DFT results

At the HSE level, 10H-SiC (P3m1, no. 156) shows a calculated E_g of 2.9 eV. Experimentally, SiC (4H polytype, P63mc) has a band gap of 3.26 eV.
According to HSE12s, LuIr (P6₃/mmc, no. 194) (under uniaxial strain of -2.4% in the [0001] direction) has a calculated E_g of 0.0 eV.
According to PBEsol+DMFT, NiCu (Amm2) (on the lattice of RhCu) has a long-time d-shell moment in the paramagnet (maximum over sites) of 0.420 μB, a max. instantaneous d moment of 1.025 μB and a ratio of the quasiparticle effective mass to the band mass of 2.764.
According to GGA-PBEsol, AgGaSe₂ (P3m1, no. 156) has a mean atomic volume of 25 Å³ per atom. When AgGaSe2 (I-42d) is measured, the volume is 24.42 Å³/atom (diffraction).
At the PBEsol+D3 level, Na2SbO3F (I4mm) shows a θ_D from the mean sound velocity of 401.3 K.
According to SG4, Y₆Zn₃Al₂Ga (Immm, no. 71) has a density of states N(E) averaged over approximately E_F ± 0.4 eV of 0.627 states/eV per atom and an energy relative to the composition-weighted average of Y₂ZnAl and Y₂ZnGa in their Fm-3m forms of -1.099 meV per atom.
According to MACE-MPA-0 (machine-learned potential), AlTiTa (P4/nmm) has a wavenumber of the lowest-lying optical phonon at the Brillouin zone centre (negative if imaginary) of 89.27 cm^-1.
According to HSEsol, TaMo4 (I4/m) has a calculated E_g of 0.0 eV.
At the GW (G0W0 from r2SCAN) level, B₂NP (P-4m2, no. 115) ((110) in-plane biaxial strain of +3%) shows a calculated E_g (direct) of 2.374 eV.
According to BEEF-vdW, Lu4SnC2Bi (P-6m2) has an E_form of -0.6 eV atom⁻¹.
According to r²SCAN, Zr₂V₃Al (R-3m, no. 166) has a mean atomic volume of 17 Å³ per atom.
At the PET-OMAD-S (machine-learned potential) level, anti-NiAs-type NbN (remark: without LO-TO splitting) shows a highest optical phonon frequency at Γ of 658 cm^-1.